## Mg2Ge4Te2SSe3 (space group Cm)
DFT (PBEsol) results
volume: 22.6 Å³/atom

## mercury oxide (HgO) (space group R3m)
hybrid DFT (HSE06) results
volume: 17.6 Å³/atom
experiment: HgO (Imm2): volume 16.13 Å³/atom (diffraction)

## NbMo3 intermetallic (space group Fm-3m)
hybrid DFT (HSE06) results
volume: 15.9 Å³/atom

## spinel V2MgO4, +1% biaxial strain in the (001) plane
DFT (r2SCAN) results
remark: not the ground state
volume: 10.5 Å³/atom
experiment: unstrained V2MgO4 (Fd-3m): volume 10.66 Å³/atom (diffraction)

## yttrium titanium nitride (YTi2N3) (space group I4/mmm), at 6 GPa
DFT (PBEsol) results
volume: 10.7 Å³/atom

## FeCd2Ag intermetallic (space group P4/mmm), +3% biaxial strain in the (001) plane
r2SCAN-L results
volume: 17.9 Å³/atom

## Y2Cs2S3Te (space group P3m1), -4.5% biaxial strain in the (0001) plane
SCAN results
volume: 29.2 Å³/atom

## monoclinic HfO2 (space group P21/c), at 2 GPa
hybrid DFT (HSE06) results
volume: 11.2 Å³/atom
experiment: HfO2 (P21/c) at ambient pressure: volume 11.53 Å³/atom (diffraction)

## radium gallium bromide (RaGa2Br6) (space group R3)
PET-MAD-S 1.6+D3(BJ) (machine-learned potential) results
volume: 35.4 Å³/atom

## TiRu5 intermetallic (space group Cmmm)
DFT (r2SCAN) results
volume: 14.0 Å³/atom

## palladium nickel oxide (PdNiO2) (space group R-3m), +1% biaxial strain in the (0001) plane
r2SCAN-L results
volume: 10.9 Å³/atom

## Ta5Cu (space group C2/m)
DFT (PBEsol) results
volume: 16.8 Å³/atom

## manganese boride (MnB2) (space group P63/mmc)
r2SCAN+rVV10 results
volume: 7.9 Å³/atom
experiment: MnB2 (P6/mmm): volume 7.92 Å³/atom (diffraction)

## SnSiP2 (space group I-42d)
hybrid DFT (HSE06) results
volume: 21.4 Å³/atom

## tetragonal rutile SnO2, +1.2% biaxial strain in the (110) plane
DFT (r2SCAN) results
volume: 12.4 Å³/atom
experiment: unstrained SnO2 (P42/mnm): volume 11.91 Å³/atom (diffraction)

## CaMg2Au2 (space group I4/mmm)
DFT (PBEsol) results
volume: 21.9 Å³/atom

## CsIn2 intermetallic (space group Imma)
DFT (LDA) results
volume: 33.3 Å³/atom

## zirconium iridium silicide (ZrIrSi) (space group Pnma)
PET-OMAD-S (machine-learned potential) results
volume: 15.8 Å³/atom

## SnPbSeTe (space group P2/m)
DFT (r2SCAN) results
volume: 30.9 Å³/atom

## MoIr4Al5 (space group P4/mmm)
DFT (r2SCAN) results
volume: 13.7 Å³/atom

## In2B2P3Sb (space group R3m)
DFT (r2SCAN) results
volume: 20.2 Å³/atom

## Sc2MnS2Se2 (space group P1)
r2SCAN+rVV10 results
volume: 26.5 Å³/atom

## MgCaLi2BrCl5 (space group P1)
PET-MAD-S 1.6+D3(BJ) (machine-learned potential) results
volume: 21.8 Å³/atom

## Ga2In2SbAs3 (space group Cm)
DFT (r2SCAN) results
volume: 27.0 Å³/atom